{"formula": "LiNiO2", "sg": "P4/mmm", "expt.": "LiNiO2 (R-3m): band gap 0.4 eV (powder)", "xc": "LAK", "calculated energy gap [eV]": 0.00}
{"formula": "Co₃Fe₅", "sg": "Cmm2, no. 35", "case": "pressure: 12 GPa", "xc": "DFT (PBEsol)", "net magnetization [μ_B/atom]": 2.01}
{"formula": "Ba₃HfTi₂O₉", "sg": "Pmm2, no. 25", "case": "+0.8% [010] uniaxial strain", "xc": "r2SCAN meta-GGA", "lattice constant a [angstrom]": 4.053, "unit cell dimension b [angstrom]": 12.17, "c-axis length [angstrom]": 4.120, "density [g/cm3]": 6.783, "⟨dNN⟩ [angstrom]": 2.127, "shortest bond length from O to its first coordination sphere [angstrom]": 1.836}
{"formula": "ordered In₀.₄Ga₀.₆Sb", "sg": "C2, no. 5", "xc": "SevenNet-l3i5 (machine-learned potential)", "lowest optical-branch frequency at the BZ center (negative for an imaginary mode) [cm⁻¹]": 48.38}
{"formula": "VO₂ (vanadium dioxide)", "sg": "I4₁/amd, no. 141", "xc": "DFT (PBE)", "electronic density of states near the Fermi level (within about 0.2 eV) [states/eV per atom]": 0.632, "spin polarisation near the Fermi level [%]": 97.62, "maximum local spin moment [μB]": 1.070}
{"formula": "Ti₂Nb₂MoN₅", "sg": "Cm, no. 8", "case": "+2.4% equibiaxial strain in (001)", "xc": "DFT (PBEsol)", "electronic density of states near the Fermi level (within about 0.2 eV) [states/eV per atom]": 0.475, "E(ε) − E(0) [meV/atom]": 19.84, "avg. in-plane stress (+ = tension) [GPa]": 12.96}
{"formula": "AlAu₂", "sg": "I4/mmm, no. 139", "case": "at the lattice parameters of ScAu₂", "xc": "DFT (PBEsol)", "electronic density of states near the Fermi level (within about 0.2 eV) [states/eV per atom]": 0.283, "average electron speed at the Fermi level [10⁵ m/s]": 10.80}
{"formula": "GdRu₄Ga₈", "sg": "I4/mmm, no. 139", "case": "-1.5% equibiaxial strain in (001)", "xc": "DFT (PBEsol)", "net magnetization [μ_B/atom]": 0.53}
{"formula": "Fe₂PtNi₅", "sg": "Pmm2, no. 25", "xc": "DFT (PBEsol)", "net magnetization [μ_B/atom]": 1.17}
{"formula": "Sr₂AlTaO₆ (strontium aluminum tantalate)", "sg": "I4/m, no. 87", "xc": "DFT (PBEsol)", "remark": "without LO-TO splitting", "top zone-centre optical mode [cm⁻¹]": 858}
{"formula": "B₆N₅P", "sg": "P6̄m2, no. 187", "xc": "r2SCAN+D3(BJ)", "calculated energy gap [eV]": 0.18}
{"formula": "ReMo₃S₈", "sg": "P6̄m2, no. 187", "xc": "rSCAN", "electronic density of states near the Fermi level (within about 0.4 eV) [states/eV per atom]": 0.241}
{"formula": "Ga5AlN6", "sg": "P3m1", "case": "-3.6% biaxial strain in the (10-10) plane", "xc": "r2SCAN meta-GGA", "E(ε) − E(0) [meV/atom]": 38.74, "avg. in-plane stress (+ = tension) [GPa]": -15.83}
{"formula": "ThGeO₄ (thorium germanate)", "sg": "I4₁/amd, no. 141", "case": "-1% [100] uniaxial strain", "xc": "r2SCAN meta-GGA", "static k value": 13.5}
{"formula": "YScO₃ (yttrium scandate)", "sg": "P6₃/mmc, no. 194", "case": "-1.5% equibiaxial strain in (0001)", "xc": "DFT (PBE)", "average volume per atom [A^3/atom]": 13.5}
{"formula": "ScPb₂NbO₆", "sg": "Pmm2, no. 25", "case": "-0.8% [010] uniaxial strain", "xc": "DFT (PBEsol)", "average volume per atom [A^3/atom]": 13.6}